Simulation summary

With SG4, we obtain for PbCu₂O₂ [C2/c] a theoretical band gap of 0.44 eV. As measured, it has a band gap of 1.7 eV (powder, optical measurement).
Calculations on GaLaF₆ [Fm3̄m] with rSCAN (remark: doubtful: it includes the strain energy of another functional's geometry) yield a formation energy of -3.62 eV/atom.
With AM05, we obtain for NiV₄ [C2/m] (lattice fixed to that of V₄Rh) a density of states within about 0.2 eV of the Fermi level of 1.427 states/eV per atom.
Calculations on AuBaF₅ [P1̄] with WC yield a theoretical smallest direct gap of 1.724 eV.